Q: What does PBEsol give for LiGaS₂(100) surface (No. 31) (5.7 Å film)?
A: The electron affinity is 3.94 eV.

Task: estimate the HSE06 result for a two-dimensional crystal of SnBiSbTe₄ (No. 160) (1 layer) (remark: doubtful).
Answer: electron affinity 4.22 eV

Task: estimate the PBE result for hexagonal close-packed Lu.
Answer: volume 29.1 Å³/atom
In the lab, it shows a volume of 29.50 Å³/atom (diffraction).

Task: estimate the r²SCAN result for a sheet of WSTe (R3m) (2 layers) (remark: doubtful: the gap is so narrow that the bands may be crossed or inverted).
Answer: theoretical smallest direct gap 0.447 eV

Task: estimate the PBE result for a vanadium-on-Mo substitution in ReMoO₆ (No. 99) (1 in 4).
Answer: density of states within about 0.4 eV of the Fermi level 0.171 states/eV per atom

Q: What does LDA give for a sheet of Sb2Se2Te (R3m) (3 layers) (remark: doubtful)?
A: The electron affinity is 5.58 eV.

Task: estimate the LAK result for the point defect V_Ge× (site 4 of 5) in SnGe₅Si₂ (No. 156) (32-atom cell, from the pure elements) (remark: doubtful: it includes the strain energy of another functional's geometry).
Answer: formation energy 2.83 eV

Task: estimate the PBE+D3 result for Ga₂O₃(112̄0) surface (No. 148) (7.6 Å film).
Answer: theoretical smallest direct gap 2.085 eV
In experiments on bulk Ga2O3 (β, monoclinic, C2/m), the smallest direct gap is 4.76 eV.

Q: What does PET-OMAD-S (machine-learned potential) give for GaAl₂P₂As(010) surface (No. 44) (9.8 Å film)?
A: The surface energy is 0.89 J/m2.

Q: What does PBEsol give for Ca₂GeO₄ (No. 14)?
A: The lattice constant a is 5.835 Å, the lattice constant b is 8.270 Å, the lattice constant c is 9.213 Å and the β of the conventional cell is 117.2 °.

Q: What does PBE+D3 give for Ga₂AlP₂As(112̄0) surface (No. 156) (3.9 Å film) (remark: doubtful: it includes the strain energy of another functional's geometry)?
A: The surface energy is 0.77 J/m2.

Task: estimate the PBE result for Hf₂TiC₃(101̄0) surface (No. 164) (5.6 Å film).
Answer: density of states within about 0.2 eV of the Fermi level 0.530 states/eV per atom

Task: estimate the r2SCAN+D3(BJ) result for Hf₂Sn₆PS₁₅ (No. 8) (close pair).
Answer: theoretical widest gap near the Fermi level 0.605 eV and theoretical gap between filled and empty levels 0.605 eV

Q: What does PBEsol give for a neutral Sb vacancy (8-fold site) in Hf2GaSb3 (P-4m2) (24-atom cell, from the pure elements)?
A: The formation energy is 2.40 eV.

Q: What does HSE06 give for KScO₂(112̄0) surface (No. 166) (8.0 Å film)?
A: The ionization energy is 4.60 eV.

Q: What does PBEsol give for Ti₄PdPt₃Sn₄ (No. 215)?
A: The mean electron effective mass is 1.21 m_e.

Q: What does PET-OMat-S (machine-learned potential) give for AuCu2Sn3 (Cm)?
A: The shear modulus (Hill average) is 25.83 GPa, the Young's modulus (Hill average) is 69.22 GPa and the Poisson's ratio (Hill average) is 0.340.

Task: estimate the PBE0@PBE result for cubic Na₃SbSe₄(001) surface (18.5 Å film).
Answer: theoretical smallest direct gap 2.683 eV

Task: estimate the r²SCAN result for the point defect V_Ta× in a sheet of TaSe₂ (36-atom cell).
Answer: work function 4.99 eV

Task: estimate the revPBE result for L11 NiCu (remark: doubtful: it includes the strain energy of another functional's geometry).
Answer: formation energy 0.06 eV/atom

Task: estimate the optB88-vdW result for Sr₂Pd₂In (No. 15).
Answer: density of states within about 0.4 eV of the Fermi level 0.481 states/eV per atom

Q: What does EAM (force field) give for fcc Au?
A: The bulk modulus is 146 GPa.
Experimentally, it has a bulk modulus of 173.2 GPa (298 K, isothermal).

Q: What does PBE give for M'-type YTaO₄(010) surface (11.1 Å film)?
A: The ionization energy is 7.53 eV.

Q: What does optB86b-vdW give for the point defect V_Ti× (next to 6 S) in Ti₂S₃Se (No. 156) (24-atom cell, from the pure elements) (remark: doubtful: it includes the strain energy of another functional's geometry)?
A: The formation energy is 5.59 eV.